[PET-OMat-S (machine-learned potential)] Mn3AgN (P-4m2), -1% biaxial strain in the (001) plane (remark: doubtful): volume = 13 Å³ per atom [observed: unstrained Mn3AgN (Pm-3m): volume = 12.99 Å³/atom (diffraction)]
[PBEsol] sederholmite (nickel monoselenide), -1% biaxial strain parallel to (0001): N(E) within ~0.2 eV of E_F = 0.612 states/eV per atom, strain energy = 2.077 meV atom⁻¹, average in-plane stress (tensile positive) = -2.205 GPa
[PBE+U] Li3Cr2FeO6 (C2/m): maximum site-projected spin moment = 4.260 μ_B
[PET-OMat-S (machine-learned potential)] HfZrS4 (I-4m2) (remark: without LO-TO splitting): highest-frequency Γ mode without LO–TO splitting = 323 cm^-1
[PET-OMat-S (machine-learned potential)] AlGa2N3 (P3m1): lowest ω_opt(Γ) (< 0 if imaginary) = 124.6 cm^-1
[MACE-MPA-0 (machine-learned potential)] CuPt5Mn6 (Pmmm), -2.4% biaxial strain parallel to (010): volume = 15 Å³ per atom
[MACE-MPA-0 (machine-learned potential)] MnHfSr2O6 (P4/mmm) (remark: not the ground state): stiffness matrix element C44 = 85.45 GPa
[PBEsol] InGa2AlSe6 (R3), +0.8% biaxial strain in the (0001) plane: volume = 22 Å³ per atom
[PBE] rhombohedral perovskite cesium trichlorogermanate, +0.75% [1-100] uniaxial strain: lowest ω_opt(Γ) (< 0 if imaginary) = 25.46 cm^-1
[HSEsol] Zn3S2Te (I-4m2), -1.5% biaxial strain parallel to (001): calculated E_g (direct) = 1.898 eV
[PBE] ScInSn (F-43m), on the lattice of ScAuSn: average nearest-neighbor distance ⟨d_NN⟩ = 2.817 Å, mean In-site bond distance (CN = 8) = 2.817 Å
[MACE-MPA-0 (machine-learned potential)] Co7Mo4Ta2 (R3m) (remark: without LO-TO splitting): highest-frequency Γ mode without LO–TO splitting = 280 cm^-1
[PBEsol] La2TiCoO6 (Fm-3m), at 16 GPa: volume = 11 Å³ per atom
[HSE06@PBE] CsCl-type caesium auride: calculated band-gap energy = 1.1 eV [observed: optical gap = 2.6 eV (CsCl type, 298 K)]
[PBE] Ti2LaKO6 (I-42m): volume = 12 Å³ per atom
[PET-OMat-S (machine-learned potential)] Ir3Co7 (P3m1), +0.5% biaxial strain in the (0001) plane: volume = 12 Å³ per atom
[PBE+D3] Cd4SSeTe2 (Pm), at 1.5 GPa: calculated band-gap energy = 0.4 eV
[PBEsol] InBP2 (R3m), +2.4% biaxial strain in (0001), no Poisson relaxation: average nearest-neighbor distance ⟨d_NN⟩ = 2.141 Å, smallest first-neighbour distance of phosphorus = 1.943 Å, largest P–ligand distance in the first coordination shell = 2.228 Å
[PBEsol] ZrBaPI (R3m), -0.8% biaxial strain parallel to (10-10): strain perpendicular to the (10-10) plane = 0.835 %
[LDA] Co3Ru4 (R-3m): net magnetic moment μ = 0.1 Bohr magnetons per atom
[PBE+U] V9Na2O19 (C2/m): calculated E_CBM − E_VBM over the mesh k-points only (may exceed the true E_g, taken as 0 if below 0.1 eV) = 0.00 eV
[PBE+U] AgMnAlF6 (P42nm): maximum site-projected spin moment = 4.690 μ_B
[LDA] MgHgSe2 (R3m), +2% biaxial strain in the (10-10) plane: lattice parameter c = 20.90 Å, density ρ = 5.841 g/cm3, average nearest-neighbor distance ⟨d_NN⟩ = 2.586 Å, smallest first-neighbour distance of mercury = 2.637 Å, largest Hg–ligand distance in the first coordination shell = 2.649 Å, strain perpendicular to the (10-10) plane = -2.222 %
[PBE] V2CaBaO6 (P-6m2): volume = 13 Å³ per atom
[PBE0] InGaAs2 (P3m1), +1.6% biaxial strain in the (0001) plane: calculated E_g (direct) = 0.412 eV [observed: Ga0.5In0.5As (alloy, F-43m): band gap = 0.72 eV (polycrystal, 300 K, direct, n = 5e16 to 2.5e18 cm-3, photoconductivity)]
[PET-OMAD-S+D3(BJ) (machine-learned potential)] SnWO5 (I4mm) (remark: without LO-TO splitting): highest-frequency Γ mode without LO–TO splitting = 1023 cm^-1
[PBEsol] In2Te5 (I4/m): volume = 33 Å³ per atom [observed: In2Te5 (C2/c): volume = 35.19 Å³/atom (diffraction)]
[LDA] nitratine (NaNO3) (R-3c) (remark: doubtful): hole effective mass m_h* harmonically averaged over directions = 6.692 mₑ
[PBEsol] PbFe2BaO6 (P4/mmm): N(E) within ~0.2 eV of E_F = 0.233 states/eV per atom, degree of spin polarisation around E_F = -13.78 %, maximum site-projected spin moment = 2.941 μ_B
[PBEsol] LiAgCl2 (R-3m), -2% uniaxial strain along [0001]: calculated band-gap energy = 2.5 eV
[PBEsol] In3P2Sb (Imm2): volume = 28 Å³ per atom
[PBE] Zn3Cd2Mg3O8 (P3m1), -1.5% [1-100] uniaxial strain: volume = 13 Å³ per atom